hexagonal Nb₄InGaC₂ (niobium indium gallium carbide) (No. 187) (biaxially strained by -2.4% in the (0001) plane) was studied in revTPSS, where its N(E) within ~0.2 eV of E_F equals 0.425 states/eV per atom.
cubic BaSrCrSnO₆ (No. 216) (biaxially strained by -1.5% in the (001) plane) was studied in MACE-MPA-0 (machine-learned potential), where its strain-induced change in total energy equals 1.928 meV per atom and its average in-plane stress (tensile positive) equals -2.477 GPa.
Within rev-vdW-DF2, monoclinic Se (No. 15) (biaxially strained by +1% in the (001) plane) is found to have a cell volume per atom of 29 Å^3/atom. Experiment gives unstrained Se (P21/c) a volume of 30.28 Å³/atom (diffraction).
cubic SbS₂ (No. 205) was studied in rev-vdW-DF2, where its cell volume per atom equals 23 Å^3/atom.
Within OFR2, hexagonal VPd₃ intermetallic (No. 194) is found to have a N(E) within ~0.2 eV of E_F of 0.778 states/eV per atom and a maximum site-projected spin moment of 1.420 μB.
Within SevenNet-l3i5 (machine-learned potential), GaTaO4 (P21212) is found to have a configurational energy (P2/c ordering taken as zero) of 36.62 meV per atom.
Within HSE06, tetragonal TaPt₆Sn intermetallic (No. 123) is found to have a N(E) within ~0.2 eV of E_F of 0.362 states/eV per atom.
Within B3LYP, monoclinic CaOF (No. 12) (biaxially strained by +3.6% in the (001) plane) is found to have a calculated minimum direct energy gap of 6.442 eV.